Calculated properties

We ran r2SCAN meta-GGA on CaSb (P63/mmc) (under biaxial strain of +3% in the (0001) plane) and found that its calculated band gap is 0.00 eV.

When TiVSn2S8 (P-3m1) (under biaxial strain of -3.6% in the (0001) plane) is calculated with DFT-LDA, the calculated band gap is 0.00 eV.

We ran MS-PBEl on Cs3TaSe4 (I-42m) (at 1.5 gigapascals) and found that its calculated band gap is 2.52 eV.

When CdGePSb (Pc) (P1 order with 50% unlike pairs) is calculated with PBE0 (remark: doubtful), the calculated band gap is 0.45 eV.

We ran r2SCAN meta-GGA on A15-type V3Ge (under +3.6% shear between [110] and [001]) and found that its calculated band gap is 0.00 eV. In the lab, unstrained V3Ge (Pm-3n) shows a band gap of 0 eV (a metal, no gap).

When Zr3AlN (Cmcm) is calculated with MS0, the calculated band gap is 0.00 eV.

We ran HSE06 hybrid DFT on Ba2MgAgAl4 (C2/m) (+0.8% [010] uniaxial strain) and found that its calculated band gap is 0.00 eV.

When ruthenocene (C10H10Ru) (under +1.5% shear between [100] and [001]) is calculated with DFT-LDA, the calculated band gap is 3.34 eV.

When YNi2Cd (P63/mmc) is calculated with DFT (PBEsol), the calculated band gap is 0.00 eV.

We ran PBEsol+DMFT on Pd5AuIn4 (P4/mmm) (+1% biaxial strain in the (100) plane) and found that its calculated band gap is 0.00 eV.

When barium aluminum tantalate (Fm-3m) is calculated with B3LYP, the calculated band gap is 5.55 eV.

When C6H2B2Cl2Se4 (P-1) is calculated with PBEsol+D3(BJ), the calculated band gap is 2.88 eV.

We ran MS-B86bl on TiAgGa (P63/mmc) and found that its calculated band gap is 0.00 eV.

When C2H6Br2SSe (P21/c) is calculated with HSE06+D3(BJ), the calculated band gap is 3.41 eV.

When C10H22MnN4O16P4 (P-1) (at 2.5 gigapascals) is calculated with PBEsol+DMFT, the calculated band gap is 3.90 eV.

We ran MS-PBEl on AgCuBi (I4/mmm) (on the lattice of AgCuSn) and found that its calculated band gap is 0.00 eV.